Calculated properties

tetragonal Ba3GaO5 (I4/mcm)
functional: DFT-r2SCAN
unit cell dimension a: 7.224 Å
cell parameter along the c axis: 11.85 Å
density ρ: 6.030 g/cm^3
average distance from each atom to its closest neighbor: 2.233 Å
Ga–neighbour distance averaged over the 4 closest atoms: 1.847 Å

monoclinic RbFeSe2 (C2/c), -0.8% isotropic strain within the (010) plane
functional: DFT-HSE06
unit cell dimension a: 7.579 Å
cell length b: 12.39 Å
cell parameter along the c axis: 5.780 Å
density ρ: 3.967 g/cm^3
average distance from each atom to its closest neighbor: 2.682 Å
d_min(Fe–first shell): 2.377 Å
experimental value: RbFeSe2 (C2/c): a = 7.476, b = 12.1, c = 5.666 Å (295 K, powder X-ray diffraction, on the paper's own axes)

monoclinic SiAs, P = 6 GPa
functional: r²SCAN+D3(BJ)
unit cell dimension a: 14.76 Å
cell length b: 3.621 Å
cell parameter along the c axis: 9.027 Å
density ρ: 4.340 g/cm^3
average distance from each atom to its closest neighbor: 2.320 Å
d_min(As–first shell): 2.338 Å
experimental value: SiAs (C2/m): b = 3.668, c = 9.529 Å (X-ray diffraction, on the paper's own axes); SiAs (C2/m) at ambient pressure: density = 3.76 g/cm³

tetragonal Co2Pt3Cu (P4/mmm)
functional: DFT-r2SCAN
unit cell dimension a: 2.704 Å
cell parameter along the c axis: 10.98 Å
density ρ: 15.86 g/cm^3
average distance from each atom to its closest neighbor: 2.632 Å
Pt–neighbour distance averaged over the 12 closest atoms: 2.666 Å

tetragonal ordered ZnS0.5Te0.5 (P-4m2), -1.6% uniaxial deformation along [001]
functional: DFT-r2SCAN
unit cell dimension a: 4.102 Å
cell parameter along the c axis: 5.634 Å
density ρ: 5.086 g/cm^3
average distance from each atom to its closest neighbor: 2.442 Å
d_min(S–first shell): 2.391 Å
largest S–ligand distance in the first coordination shell: 2.391 Å

CaS2O6 (R3)
functional: r²SCAN+D3(BJ)
unit cell dimension a: 5.583 Å
density ρ: 2.205 g/cm^3
average distance from each atom to its closest neighbor: 1.558 Å

triclinic C2BrNO (P-1), P = 1.5 GPa
functional: HSE06+D3
remark: doubtful: two programs disagree under rVV10
unit cell dimension a: 3.895 Å

monoclinic Y4GaPS2 (P2/m)
functional: DFT-r2SCAN
unit cell dimension a: 6.997 Å
cell length b: 3.937 Å
cell parameter along the c axis: 7.011 Å
density ρ: 4.728 g/cm^3
average distance from each atom to its closest neighbor: 2.817 Å
interaxial angle β in the conventional cell: 108.9 degrees